DFT results

DFT (PBEsol) gives GaAlP2 (Pmc2_1) (remark: without LO-TO splitting) an ω_max(Γ) of 434 cm-1.
DFT (PBEsol) gives Mn6NiAlC2 (P4/mmm) a calculated density of 6.922 g/cc, a mean NN distance of 2.027 Å, a cell parameter a of 3.740 Å, a c-axis length of 7.533 Å and a ⟨dNN⟩ (Ni site, 12-fold coordination) of 2.664 Å.
rigid-ion Morse (force field) gives SiO2 (R32) an average volume per atom of 16.2 A^3/atom. Experimentally, SiO2 (P3221) has a volume of 13.03 Å³/atom (diffraction).
DFT (PBE) gives Ru2CoIrSi8 (R3m) (at 3 GPa) a near-Fermi-level density of states (DOS, window half-width ≈ 0.4 eV) of 0.402 states/eV per atom.
PET-OMat-S (machine-learned potential) predicts that SnWO5 (Pm) (+0.5% biaxial strain in the (001) plane) has an average volume per atom of 14.4 A^3/atom.
PET-OMat-S (machine-learned potential) gives CsEuGa4H4 (P2/m) (remark: without LO-TO splitting) an ω_max(Γ) of 1396 cm-1.
DFT (PBE) gives CdFeTe2 (P-4m2) (+2% biaxial strain in the (001) plane) an out-of-plane strain normal to (001) of -2.725 %.
DFT (r2SCAN) predicts that Pb3SnZr2O9 (Cmmm) has an average volume per atom of 14.2 A^3/atom.
DFT (PBEsol) gives YAlO3 (Imma) (remark: doubtful) a shear modulus (VRH average) of 103.7 GPa and a modulus of elasticity (Hill average) of 265.3 GPa.
Stillinger-Weber (force field) gives Cd5S2SeTe2 (R3m) (-2.25% uniaxial strain along [0001]) a lowest zone-centre optic mode frequency (negative when imaginary) of 36.45 cm-1.
GW (G₀W₀@PBEsol) predicts that zinc-blende AlP (F-43m) has a theoretical minimum vertical band gap of 4.175 eV. Measurements on it find a smallest direct gap of 3.6 eV (298 K).
DFT (r2SCAN) predicts that FeBC (P-6m2) has a near-Fermi-level density of states (DOS, window half-width ≈ 0.2 eV) of 0.211 states/eV per atom, a mean Fermi velocity ⟨vF⟩ of 4.460 10⁵ m/s, a spin polarization near the Fermi level of -61.66 % and a maximum site-projected spin moment of 2.862 Bohr magnetons.